* NbGa (Cmcm): MACE-MPA-0 (machine-learned potential) (remark: without LO-TO splitting) ω_max(Γ) 244 cm-1
* CaHfN₂ (R-3m): DFT (PBEsol) (remark: without LO-TO splitting) ω_max(Γ) 623 cm-1
* SnGeSiO₆ (P312), ε_biax = -4.5% in the (0001) plane: SevenNet-l3i5 (machine-learned potential) (remark: without LO-TO splitting) ω_max(Γ) 794 cm-1
* CoIn₂SnBi (P3m1): DFT (PBEsol) (remark: without LO-TO splitting) ω_max(Γ) 204 cm-1
* ordered In₀.₂Al₀.₈Sb₀.₂As₀.₈ (R3m), ε_biax = +0.5% in the (11-20) plane: DFT (PBEsol) (remark: without LO-TO splitting) ω_max(Γ) 368 cm-1
* LaInF6 (Fm-3m), +2% biaxial strain in the (001) plane, other dimensions held: HSE06 hybrid DFT (remark: without LO-TO splitting) ω_max(Γ) 554 cm-1
* BaHfAs₂O₈ (C2/m), P = 16 GPa: r2SCAN+D3(BJ)-ATM (remark: without LO-TO splitting) ω_max(Γ) 971 cm-1
* LaHf₂Cd₃In₆ (C2/m), lattice parameters set to LaHf₂Zn₃In₆ values: MACE-MPA-0 (machine-learned potential) (remark: without LO-TO splitting) ω_max(Γ) 198 cm-1
* Mg₂CdZn₃Se₆ (P3m1): r2SCAN meta-GGA (remark: without LO-TO splitting) ω_max(Γ) 332 cm-1
* cubic trihafnium tetranitride, uniaxial strain ε = +1.5% along [110]: PET-MAD-S 1.6 (machine-learned potential) (remark: without LO-TO splitting) ω_max(Γ) 672 cm-1
* orthorhombic lanthanum orthotantalate: r2SCAN meta-GGA (remark: without LO-TO splitting) ω_max(Γ) 828 cm-1; vs expt.: LaTaO4 (P21/c): highest zone-centre phonon = 832 cm⁻¹ (polycrystal, 97.5% dense, infrared reflectivity fit)
* GaB₃P₃Sb (Cm): HSE06 hybrid DFT (remark: without LO-TO splitting) ω_max(Γ) 749 cm-1
* La₄Sc (R-3m): r2SCAN meta-GGA (remark: without LO-TO splitting) ω_max(Γ) 148 cm-1
* Sr₂AuO₂Cl (R-3m): r2SCAN meta-GGA (remark: without LO-TO splitting) ω_max(Γ) 598 cm-1
* CdHgSeTe (I212121): r2SCAN meta-GGA (remark: without LO-TO splitting) ω_max(Γ) 174 cm-1
* delafossite YCuO₂ (R-3m), uniaxial strain ε = -2% along [11-20]: r2SCAN meta-GGA (remark: without LO-TO splitting) ω_max(Γ) 682 cm-1
* GaAl₂PAs₂ (I-4m2), uniaxial strain ε = -1% along [001]: r2SCAN meta-GGA (remark: without LO-TO splitting) ω_max(Γ) 422 cm-1
* NbRuIr₂ (P4/mmm): HSE06 hybrid DFT (remark: without LO-TO splitting) ω_max(Γ) 201 cm-1
* AgTl₂TaO₄ (Cm): DFT (PBEsol) (remark: without LO-TO splitting) ω_max(Γ) 809 cm-1
* ZrPtSe₃Te (P3m1): vdW-DF (remark: without LO-TO splitting) ω_max(Γ) 233 cm-1
* ordered Sn₀.₁Si₀.₉ (Imm2): DFT (PBEsol) (remark: without LO-TO splitting) ω_max(Γ) 498 cm-1
* PbGe₃Se₂Te₂ (Cm): r2SCAN meta-GGA (remark: without LO-TO splitting) ω_max(Γ) 188 cm-1
* TaNb₂Au₆Pb₃ (Cmmm), lattice parameters set to TaNb₂Au₆Ga₃ values: DFT (PBEsol) (remark: without LO-TO splitting) ω_max(Γ) 239 cm-1
* ordered Rh₂Ga₀.₅Al₀.₅Sn (Pmmm), lattice parameters set to Co₄GaAlSn₂ values: r2SCAN meta-GGA (remark: without LO-TO splitting) ω_max(Γ) 356 cm-1